First-principles data

rock-salt BaSe
functional: SevenNet-0 (machine-learned potential)
shear modulus (Hill average): 19.90 GPa
Young's modulus (Hill average): 51.29 GPa
elastic constant C11: 79.02 GPa
elastic constant C12: 21.20 GPa
elastic constant C44: 15.44 GPa
Poisson's ratio (Hill average): 0.289

GaBP<sub>2</sub> (P-4m2, tetragonal)
functional: PET-OMat-S (machine-learned potential)
shear modulus (Hill average): 75.78 GPa
Young's modulus (Hill average): 185.0 GPa
elastic constant C11: 214.8 GPa
elastic constant C12: 39.49 GPa
elastic constant C13: 69.55 GPa
elastic constant C33: 208.7 GPa

ordered In<sub>0.5</sub>Al<sub>0.5</sub>As<sub>0.5</sub>Sb<sub>0.5</sub> (Pmm2, orthorhombic), using the InAlPSb cell parameters
functional: PET-OMat-S (machine-learned potential)
shear modulus (Hill average): 25.46 GPa
Young's modulus (Hill average): 67.31 GPa

InTiCN (P4/mmm, tetragonal)
functional: SevenNet-0 (machine-learned potential)
remark: doubtful: it relaxed to a cell whose proportions differ from the given one's by over 8%
shear modulus (Hill average): 92.36 GPa
Young's modulus (Hill average): 241.8 GPa
elastic constant C11: 311.6 GPa
elastic constant C12: 127.6 GPa
elastic constant C13: 150.3 GPa
elastic constant C33: 452.5 GPa

Ca<sub>6</sub>BiSbN<sub>2</sub> (Fm-3m, cubic)
functional: LDA
shear modulus (Hill average): 54.90 GPa
Young's modulus (Hill average): 127.4 GPa
elastic constant C11: 136.5 GPa
elastic constant C12: 25.37 GPa
elastic constant C44: 54.46 GPa

MgBr<sub>2</sub> (R-3m, rhombohedral)
functional: PBE+D3(BJ)
shear modulus (Hill average): 11.28 GPa
Young's modulus (Hill average): 28.59 GPa
elastic constant C11: 60.98 GPa
elastic constant C12: 16.42 GPa
elastic constant C13: 7.02 GPa

rock-salt HfN (Fm-3m)
functional: MACE-MPA-0 (machine-learned potential)
shear modulus (Hill average): 128.6 GPa
Young's modulus (Hill average): 335.1 GPa
elastic constant C11: 505.9 GPa
elastic constant C12: 172.2 GPa
elastic constant C44: 108.0 GPa
Poisson's ratio (Hill average): 0.303
lab value: shear modulus = 202 GPa (cubic), Young's modulus = 420 GPa (ceramic, 298 K, stoichiometric, porosity unknown), C11 = 679 GPa (rock salt), C12 = 119 GPa (295 K, neutron scattering), C44 = 150 GPa (295 K, neutron scattering), Poisson's ratio = 0.25 (cubic)

NaSmS<sub>2</sub> (P4/mmm, tetragonal)
functional: PET-OMat-S (machine-learned potential)
shear modulus (Hill average): 33.52 GPa
Young's modulus (Hill average): 84.85 GPa
elastic constant C11: 96.37 GPa
elastic constant C12: 44.53 GPa
elastic constant C13: 21.94 GPa
elastic constant C33: 183.6 GPa

ordered AlP<sub>0.5</sub>As<sub>0.5</sub> (Pmn2<sub>1</sub>, orthorhombic)
functional: GFN1-xTB (tight binding)
shear modulus (Hill average): 33.44 GPa
Young's modulus (Hill average): 86.35 GPa
Poisson's ratio (Hill average): 0.291
Vickers hardness (empirical estimate): 5.050 GPa
longitudinal speed of sound in a polycrystal: 6.056 km/s
transverse speed of sound in a polycrystal: 3.288 km/s

MgCd<sub>2</sub>CoO<sub>4</sub> (P3m1, trigonal)
functional: SevenNet-0 (machine-learned potential)
remark: not the ground state
shear modulus (Hill average): 22.24 GPa
Young's modulus (Hill average): 61.96 GPa
elastic constant C11: 125.4 GPa
elastic constant C12: 77.96 GPa
elastic constant C13: 80.12 GPa
elastic constant C33: 145.7 GPa

Ga2PAs (P3m1), on the lattice of In2PAs
functional: PET-OMat-S+D3(BJ) (machine-learned potential)
shear modulus (Hill average): 32.45 GPa
Young's modulus (Hill average): 62.24 GPa
elastic constant C11: 64.13 GPa
elastic constant C12: -0.35 GPa
elastic constant C13: -6.79 GPa
elastic constant C33: 72.25 GPa

RbMnSb (P4/nmm, tetragonal), using the CsMnSb cell parameters
functional: PBEsol
shear modulus (Hill average): 9.55 GPa
Young's modulus (Hill average): 20.81 GPa
largest spin moment on one atom: 3.826 μB
Poisson's ratio (Hill average): 0.090
lab value: unstrained RbMnSb (P4/nmm): ordered moment = 4.22 μB (for Mn, at 9.9 K, by neutron diffraction)

YInAl<sub>2</sub>N<sub>4</sub> (P4/mmm, tetragonal), using the ScInAl<sub>2</sub>N<sub>4</sub> cell parameters
functional: PBEsol
shear modulus (Hill average): 170.8 GPa
Young's modulus (Hill average): 427.4 GPa
elastic constant C11: 520.3 GPa
elastic constant C12: 176.4 GPa
elastic constant C13: 174.1 GPa

ordered Si<sub>0.5</sub>Ge<sub>0.5</sub> (P3m1, trigonal)
functional: Tersoff (force field)
shear modulus (Hill average): 55.84 GPa
Young's modulus (Hill average): 137.8 GPa
elastic constant C11: 165.7 GPa
elastic constant C12: 53.24 GPa
elastic constant C13: 40.32 GPa
elastic constant C33: 176.6 GPa

HfSi<sub>5</sub>N<sub>8</sub> (Pm, monoclinic)
functional: SevenNet-l3i5 (machine-learned potential)
shear modulus (Hill average): 61.03 GPa
Young's modulus (Hill average): 166.1 GPa
Poisson's ratio (Hill average): 0.361
longitudinal speed of sound in a polycrystal: 8.006 km/s
transverse speed of sound in a polycrystal: 3.733 km/s
elastic Debye temperature: 551.7 K

Pd2Pt3Ni3 (Pmmm)
functional: MACE-MPA-0 (machine-learned potential)
shear modulus (Hill average): 72.04 GPa
Young's modulus (Hill average): 193.4 GPa

Li<sub>3</sub>FeN<sub>2</sub> (Ibam, orthorhombic)
functional: MACE-MPA-0 (machine-learned potential)
shear modulus (Hill average): 56.91 GPa
Young's modulus (Hill average): 142.0 GPa

BeSe (F-43m, cubic), using the BeS cell parameters
functional: PBEsol
shear modulus (Hill average): 63.92 GPa
Young's modulus (Hill average): 167.9 GPa
elastic constant C11: 206.2 GPa
elastic constant C12: 122.0 GPa
elastic constant C44: 84.58 GPa

CsLiS (P6<sub>3</sub>/mmc, hexagonal)
functional: r2SCAN
shear modulus (Hill average): 17.27 GPa
Young's modulus (Hill average): 42.27 GPa
elastic constant C11: 49.33 GPa
elastic constant C12: 13.91 GPa
elastic constant C13: 12.66 GPa

La<sub>2</sub>PdNiGa<sub>4</sub> (Amm2, orthorhombic)
functional: PET-OMat-S (machine-learned potential)
shear modulus (Hill average): 32.30 GPa
Young's modulus (Hill average): 85.35 GPa

Eu2HgAl (Fm-3m)
functional: PET-OMat-S (machine-learned potential)
shear modulus (Hill average): 20.24 GPa
Young's modulus (Hill average): 50.73 GPa
elastic constant C11: 49.18 GPa
elastic constant C12: 26.71 GPa
elastic constant C44: 30.01 GPa
Poisson's ratio (Hill average): 0.253

ZnPbS2 (R-3m)
functional: WC
shear modulus (Hill average): 32.65 GPa
Young's modulus (Hill average): 86.77 GPa
elastic constant C11: 115.1 GPa
elastic constant C12: 66.44 GPa
elastic constant C13: 65.54 GPa
elastic constant C33: 138.5 GPa

ordered Mg<sub>0.5</sub>Cd<sub>0.25</sub>Zn<sub>0.25</sub>S (Pm, monoclinic)
functional: MACE-MPA-0 (machine-learned potential)
shear modulus (Hill average): 19.96 GPa
Young's modulus (Hill average): 53.56 GPa

Zn4Hg2SeSTe4 (C2, no. 5)
functional: PET-OMat-S (machine-learned potential)
shear modulus (Hill average): 19.28 GPa
Young's modulus (Hill average): 50.34 GPa
Poisson's ratio (Hill average): 0.305
longitudinal speed of sound in a polycrystal: 3.361 km/s
transverse speed of sound in a polycrystal: 1.780 km/s
elastic Debye temperature: 192.3 K